{"compound": "FNZn2", "space_group": "I41/amd", "method": "HSE06", "calculated band gap [eV]": 1.63, "experiment": "FNZn2 (phase not stated): band gap = 2.8 eV"}
{"compound": "Na2S3Sb2Se", "space_group": "R-3m", "method": "r²SCAN", "mean electron mass [electron masses]": 0.24}
{"compound": "BiPbRb", "space_group": "P63mc", "system": "+1% biaxial strain in the (11-20) plane", "method": "HSE06", "lattice constant a [Å]": 4.737, "lattice constant c [Å]": 13.58, "density [g/cm³]": 6.369, "mean distance to the nearest neighbour [Å]": 3.294, "shortest distance from Bi to its first shell of neighbours [Å]": 3.082, "longest distance from Bi to its first shell of neighbours [Å]": 3.097}
{"compound": "C18H10Cl2", "space_group": "P-1", "method": "TASK", "hole mass (harmonic mean over directions) [m_e]": 3.955}
{"compound": "B6ScV2", "space_group": "P63/mmc", "method": "r²SCAN", "density [g/cm³]": 4.651, "mean distance to the nearest neighbour [Å]": 1.940, "lattice constant a [Å]": 5.232, "lattice constant c [Å]": 6.378}
{"compound": "A15 SnZr3", "method": "AM05", "density of states within about 0.2 eV of the Fermi level [states/eV per atom]": 1.379}
{"compound": "NiRe2O8", "space_group": "P-3", "system": "spins up-up-down", "method": "HSE12s", "calculated band gap [eV]": 5.05}
{"compound": "Ca2O4V", "space_group": "I4/mmm", "method": "HSE06", "volume [Å³ per atom]": 12.0}
{"compound": "Hf5Ta", "space_group": "P-62m", "method": "PBEsol", "remark": "doubtful: the cell is unstable against strain in DFT", "elastic constant C11 [GPa]": 117.6, "elastic constant C12 [GPa]": 158.4, "elastic constant C13 [GPa]": 85.71, "elastic constant C33 [GPa]": 222.2, "elastic constant C44 [GPa]": 32.25}
{"compound": "S8TiV2W", "space_group": "Pmm2", "method": "rVV10", "density of states within about 0.4 eV of the Fermi level [states/eV per atom]": 0.503, "spin polarisation near the Fermi level [%]": 22.45, "shear modulus (Hill average) [GPa]": 25.92, "Young's modulus (Hill average) [GPa]": 66.68, "largest spin moment on one atom [μB]": 0.775, "Poisson's ratio (Hill average)": 0.286}
{"compound": "AlHf2MgNi4", "space_group": "P-31m", "method": "r²SCAN", "density of states within about 0.4 eV of the Fermi level [states/eV per atom]": 0.601, "energy relative to the P-3m1 order [meV/atom]": -1.457}
{"compound": "LaPbO2Br", "space_group": "I4mm", "method": "revTPSS", "volume [Å³ per atom]": 22.0}
{"compound": "CsMg4P2Sb", "space_group": "P4/mmm", "method": "HSE06", "elastic constant C33 [GPa]": 40.19, "elastic constant C44 [GPa]": 5.57, "Poisson's ratio (Hill average)": 0.273, "longitudinal speed of sound in a polycrystal [km/s]": 3.897, "transverse speed of sound in a polycrystal [km/s]": 2.176, "elastic Debye temperature [K]": 238.3}
{"compound": "Hf2V3Os", "space_group": "R-3m", "method": "BEEF-vdW", "reflectance at 589 nm [%]": 66.17, "refractive index at 589 nm": 3.342, "extinction coefficient at 589 nm": 4.546, "refractive index at 193 nm": 1.181, "extinction coefficient at 193 nm": 2.386}
{"compound": "CaORh", "space_group": "P42/mmc", "method": "RPA@r2SCAN", "energy of formation [eV per atom]": -1.29}
{"compound": "M'-LuO4Ta", "space_group": "P2/c", "method": "r²SCAN", "shortest distance from Lu to its first shell of neighbours [Å]": 2.246, "longest distance from Lu to its first shell of neighbours [Å]": 2.529}
{"compound": "Fe6Ni7Pt", "space_group": "P4/mmm", "system": "at 1.5 GPa", "method": "PBEsol", "remark": "doubtful: the average over energy may be far from the value at the Fermi level itself, and can even change the other way", "density of states within about 0.4 eV of the Fermi level [states/eV per atom]": 0.928}
{"compound": "C6HfSi2Ti3", "space_group": "P3m1", "system": "+0.8% uniaxial strain along [11-20]", "method": "PBEsol", "mean transverse strain [%]": -0.239}
{"compound": "Al3As3InN", "space_group": "Pmm2", "method": "BEEF-vdW", "transverse speed of sound in a polycrystal [km/s]": 3.016, "elastic Debye temperature [K]": 363.9}
{"compound": "beta-O3Pu2", "system": "+3.6% uniaxial strain along [11-20]", "method": "HSE06", "largest spin moment on one atom [μB]": 4.281, "experiment": "O3Pu2 (P-3m1): ordered moment = 0.6 μB (for Pu, below 19 K, by neutron diffraction, on a polycrystal)"}
{"compound": "AlCu4Pt2", "space_group": "R3m", "method": "PBEsol", "density of states within about 0.2 eV of the Fermi level [states/eV per atom]": 0.390}
{"compound": "ReCoIn", "space_group": "I4mm", "method": "PBEsol", "density [g/cm³]": 13.60, "mean distance to the nearest neighbour [Å]": 2.569, "lattice constant a [Å]": 2.801, "lattice constant c [Å]": 11.20, "mean distance from the Re site to its 4 nearest neighbours [Å]": 2.466}
{"compound": "Ga2Se2Te", "space_group": "I41md", "system": "+1.5% biaxial strain in the (001) plane", "method": "MACE-MPA-0 (machine-learned potential)", "volume [Å³ per atom]": 30.7, "experiment": "unstrained Ga2Se2Te (I41md): volume = 28.26 Å³/atom (diffraction)"}
{"compound": "CaSb2Sc", "space_group": "I4/mmm", "method": "PET-OMAD-S (machine-learned potential)", "remark": "without LO-TO splitting", "top optical phonon [cm⁻¹]": 265}